| Compound | Symmetry | System | Functional | Remark | Volume [Å³ per atom] | experiment |
|---|---|---|---|---|---|---|
| RhKSe2 | #160 | under biaxial strain of +1.5% in the (0001) plane | rev-vdW-DF2 | - | 23.8 | - |
| Ga5NP4 | #160 | - | r²SCAN | - | 18.4 | - |
| Hf2Au3Rh | P4mm | - | LDA | - | 16.9 | - |
| Zr2B | #160 | - | MACE-MPA-0 (machine-learned potential) | - | 17.1 | - |
| Al6PdCa | #123 | under biaxial strain of -1.6% in the (001) plane | MACE-MPA-0 (machine-learned potential) | - | 19.1 | - |
| PtCoRuV | #47 | - | HISS | - | 12.5 | - |
| ordered Zn0.5Hg0.5Se | #8 | - | vdW-DF3-opt1 | - | 25.4 | - |
| Al2Rh3Fe | #123 | uniaxial [100] strain of -3% | HSE06 | - | 13.1 | - |
| CoBa2O3 | #71 | - | HISS | doubtful | 16.6 | - |
| RuFe2Nb9 | #12 | - | HSE06 | - | 16.1 | - |
| PtSi2 | #58 | - | MS-B86bl | - | 15.8 | - |
| CGe2Si5 | #156 | - | PBEsol | - | 18.3 | - |
| wurtzite-stannite ZnAg2SiS4 | - | under biaxial strain of -2% in the (001) plane | r²SCAN | - | 20.3 | - |
| V5NbN3 | #8 | - | r²SCAN | - | 10.9 | - |
| hcp Ti | - | uniaxial [1-100] strain of -1.6% | PBEsol | - | 16.6 | unstrained Ti (P63/mmc): volume = 17.66 Å³/atom (diffraction) |
| Zn2HgMgS4 | #160 | - | PBEsol | - | 21.5 | - |
| Nb2TaZr | #225 | - | LDA | - | 17.9 | - |
| Zn3MgGe2O8 | #166 | - | SevenNet-l3i5 (machine-learned potential) | - | 10.7 | - |
| hcp Rh | #194 | at 8 GPa | PBEsol | - | 13.2 | Rh (Fm-3m) at ambient pressure: volume = 13.75 Å³/atom (diffraction) |
| Ge5HfN8 | #166 | - | PBEsol | - | 10.6 | - |
| ZrS | #109 | - | CHGNet 0.3.0 (machine-learned potential) | - | 18.2 | ZrS (P4/nmm): volume = 19.88 Å³/atom (diffraction) |
| Zn3Au4Hf | #123 | - | PBEsol | - | 16.4 | - |
| Zn2Nb3 | #139 | - | r²SCAN | - | 16.8 | - |
| WZr3Ti2C3 | #156 | - | SOGGA | - | 14.6 | - |
| CsKMnF2Cl4 | I-4m2 | - | WC | - | 25.3 | - |
| Hf2PdPt3 | P4mm | - | r²SCAN | - | 17.1 | - |
| AuIn4Sb4As | #44 | - | PBEsol | - | 31.9 | - |
| PbMgCs2SeS3 | #8 | - | PBEsol | - | 30.1 | - |
| ZnMg4S3Se2 | #160 | - | PET-OMat-S (machine-learned potential) | - | 24.0 | - |
| HgF | I4/mmm | - | r²SCAN+D4 | - | 18.1 | volume = 18.25 Å³/atom (diffraction) |
| Sr4SbPBr2 | #119 | at 1 GPa | r²SCAN+SOC | - | 33.1 | - |
| VTaSi2As2 | #99 | - | WC | - | 15.1 | - |